Calculated properties

When Zr2GeN [P63/mmc] is calculated with WC, the density of states within about 0.2 eV of the Fermi level is 0.430 states/eV per atom.

We ran MACE-MPA-0 (machine-learned potential) on Pd5Pt [P4/mmm] and found that its bulk modulus is 161 GPa.

When ZnZr [P-3m1, No. 164] is calculated with GGA-PBEsol, the volume is 18.9 Å³ per atom. Experimentally, ZnZr (Pm-3m) has a volume of 18.56 Å³/atom (diffraction).

We ran r²SCAN on Hg2MgS5SeZn3 [Cm, No. 8] and found that its density is 5.283 g/cm³, its mean distance to the nearest neighbour is 2.406 Å, its lattice constant a is 17.57 Å, its lattice constant b is 3.969 Å, its lattice constant c is 7.981 Å and its β of the conventional cell is 103.4 °.

When S2Ti [R-3m, No. 166] is calculated with r²SCAN+D3(BJ) (remark: doubtful: the gap is so narrow that the bands may be crossed or inverted), the theoretical band gap is 0.07 eV. Experiment gives S2Ti (P-3m1) a band gap of 0.2 eV (approximate, degenerate semiconductor).

We ran WC on LaScO3 [R-3] and found that its volume is 14.1 Å³ per atom. As measured, LaScO3 (Pnma) has a volume of 13.31 Å³/atom (diffraction).

We ran PET-OMat-S (machine-learned potential) on InNi3Zn2 [R-3m, No. 166] and found that its formation energy is 0.04 eV per atom.

We ran r²SCAN on Mo4TaZr [F-43m, No. 216] (lattice parameters set to HfZrMo4 values) and found that its density of states within about 0.2 eV of the Fermi level is 0.568 states/eV per atom.

We ran GGA-PBEsol on Nb7Pt [I4/mmm, No. 139] and found that its bulk modulus is 202 GPa.

We ran r²SCAN on InAl3N2P2 [P3m1] and found that its lowest optical phonon at the zone centre (negative if imaginary) is 79.02 cm⁻¹.

We ran PET-OMat-S (machine-learned potential) on AlCa2Sr [P4/mmm, No. 123] and found that its shear modulus (Hill average) is 13.34 GPa, its Young's modulus (Hill average) is 32.93 GPa, its elastic constant C11 is 38.10 GPa, its elastic constant C12 is 8.37 GPa, its elastic constant C13 is 15.87 GPa and its elastic constant C33 is 29.76 GPa.

We ran GGA-PBEsol on beta-Ga2Se3 [Cc] (+1.6% biaxial strain in the (001) plane) and found that its lowest optical phonon at the zone centre (negative if imaginary) is 50.76 cm⁻¹.